BaSrHgSn (P4/mmm, tetragonal), periodic 1/1 multilayer; r2SCAN; near-Fermi-level density of states (DOS, window half-width ≈ 0.4 eV) 0.506 states/eV per atom
Ge2SnPbC2 (Imm2, orthorhombic), periodic 1/1 multilayer; HSE06 (remark: doubtful: the cells may differ in a second way, such as a distortion that only some of them made, so their differences needn't come from the stated change); heat of formation 0.87 eV per atom
Ti2Au (I4/mmm, tetragonal); PBEsol; B_0 150 GPa
orthorhombic SrCuO2; r2SCAN; a-axis length 3.595 Å; unit-cell parameter b 16.15 Å; unit cell dimension c 3.927 Å; density 5.336 g/cm^3; average nearest-neighbour interatomic distance 2.036 Å; average distance d_avg from Cu to the 4 nearest atoms 1.927 Å [measured: a = 3.577, b = 16.342, c = 3.918 Å (orthorhombic zigzag-chain, single crystal, Cmcm setting, on the paper's own axes), density 5.32 g/cm³ (single crystal, X-ray density)]
L21 TaNi2Al; PBEsol; Poisson's ratio (Hill) 0.369; polycrystalline longitudinal elastic wave velocity v_l 5.280 km s⁻¹; S-wave velocity of the polycrystalline material 2.404 km s⁻¹; Debye temperature Θ_D from the average sound velocity 343.4 K [measured: Debye temperature 299 K (calorimetric, low-temperature specific heat)]
CdTiAlGa (Pmmm, orthorhombic), periodic 1/1 multilayer; PBEsol; S-wave velocity of the polycrystalline material 3.128 km s⁻¹; Debye temperature Θ_D from the average sound velocity 407.0 K
ordered Zr0.5Ti0.5Te (P-6m2, hexagonal), periodic 1/1 multilayer; r2SCAN; heat of formation -0.88 eV per atom
Ta3Nb3GaPt (R-3, rhombohedral), periodic 2/2 multilayer; PET-OMAD-S (machine-learned potential); heat of formation -0.32 eV per atom
rutile-type CaCl2; PBEsol; relative permittivity ε_r (electronic contribution, averaged over directions) 2.850; orientationally averaged refractive index in the long-wavelength limit 1.688; Δn (n_e − n_o) 0.030 [measured: CaCl2 (hydrophilite, Pnnm): refractive index 1.605 (at 589 nm)]
Hf2C (P-3m1, trigonal); r2SCAN (remark: doubtful); heat of formation -0.79 eV per atom
ordered Si0.5Ge0.5S2 (I-4, tetragonal), periodic 1/1 multilayer; optB88-vdW (remark: doubtful: it relaxed to a cell whose proportions differ from the given one's by over 8%); S-wave velocity of the polycrystalline material 2.670 km s⁻¹; Debye temperature Θ_D from the average sound velocity 310.2 K
Cs2MoI3Br3 (P3m1, trigonal), periodic 1/1 multilayer; r2SCAN; calculated band-gap energy 0.00 eV